Comparing methods with experiment: C13

Ca3Ga3TaSi2O14 (P321). Calculations give 80.4 GPa with DFT (r2SCAN), 70.7 GPa with vdW-DF2, 77.1 GPa with hybrid DFT (HSE06), 73.8 GPa with revPBE+D3 and 78.3 GPa with DFT (PBEsol). Experiment gives 85.5 GPa (impedance and pulse-echo).

Er (P63/mmc). Calculations give 25.5 GPa with DFT (PBEsol), 17.4 GPa with DFT (r2SCAN), 22.5 GPa with DFT (PBE), 20.3 GPa with revPBE and 31.2 GPa with DFT (LDA). Measurements give 22.6 GPa (hexagonal, single crystal, 298 K), 22.7 GPa (hcp, single crystal, 298 K) and 22.22 GPa (hcp, 300 K).

alpha-quartz SiO2 (P3121). Calculations give 11.89 GPa with DFT (r2SCAN), 22.26 GPa with rev-vdW-DF2, 5.82 GPa with DFT (PBEsol), 15.88 GPa with BKS (force field) and 15.03 GPa with PET-OMat-S (machine-learned potential). Experiment gives 11.91 GPa (quartz, single crystal, constant electric field), 11.9 GPa (experiment quoted from Kushibiki et al.) and 11.93 GPa (α-quartz).

Ba(NO2)2·H2O (P65). Calculations give 16.5 GPa with DFT (r2SCAN). In the lab it is 17.8 GPa (single crystal).

CeIrIn5 (P4/mmm). Calculations give 50 GPa with DFT (r2SCAN). Measurements give 53.1 GPa (tetragonal, single crystal, 295 K, resonant ultrasound).

Ni3Sn-type UPt3. Calculations give 179 GPa with DFT (r2SCAN). Experiment gives 170 GPa (resonant ultrasound spectroscopy) and 169.5 GPa (hexagonal, single crystal, 300 K, resonant ultrasound spectroscopy).

scheelite LiYF4. Calculations give 56.5 GPa with DFT (PBE), 64.9 GPa with DFT (r2SCAN), 62.7 GPa with DFT (PBEsol), 74.6 GPa with DFT (LDA) and 61.7 GPa with PBE0. In the lab it is 52.6 GPa (single crystal).

C40 VSi2 (P6222). Calculations give 81.63 GPa with DFT (LDA), 78.2 GPa with DFT (r2SCAN), 74.52 GPa with DFT (PBE), 90.49 GPa with PET-OMAD-S (machine-learned potential) and 79.22 GPa with DFT (PBEsol). Experiment gives 68.1 GPa (experimental value quoted from Chu et al. 1996).

rhombohedral Bi2Te3 (R-3m). Calculations give 6.9 GPa with DFT (PBE), 29.2 GPa with DFT (LDA), 8.2 GPa with DFT (r2SCAN), 23.1 GPa with DFT (PBEsol) and 8 GPa with PBE0. In the lab it is 27 GPa (280 K, ultrasound) and 27.04 GPa (single crystal, 300 K).

Bi2Te3 (R-3m). Calculations give 29.2 GPa with revPBE+D3(BJ), 33.15 GPa with DFT (LDA), 27.64 GPa with PBE+D3(BJ), 33.79 GPa with PET-OMat-S+D3(BJ) (machine-learned potential) and 19.09 GPa with PET-MAD-S 1.6+D3(BJ) (machine-learned potential). In the lab it is 27.04 GPa (single crystal, 300 K).

chalcopyrite CdGeAs2. Calculations give 48.1 GPa with hybrid DFT (HSE06), 49 GPa with PBE0, 48.65 GPa with DFT (PBEsol), 47.6 GPa with PBE+D3 and 48.63 GPa with DFT (r2SCAN). In the lab it is 59.7 GPa (tetragonal, single crystal, 298 K).

α-Dy. Calculations give 17 GPa with DFT (r2SCAN), 24.9 GPa with DFT (PBE), 16.4 GPa with r2SCAN+D3, 25.6 GPa with DFT (PBEsol) and 29.9 GPa with DFT (LDA). Measurements give 22.3 GPa (hcp, single crystal, 298 K), 22.33 GPa (hexagonal, single crystal, 298 K), 21.8 GPa (single crystal) and 22.1 GPa (α, hcp, 300 K).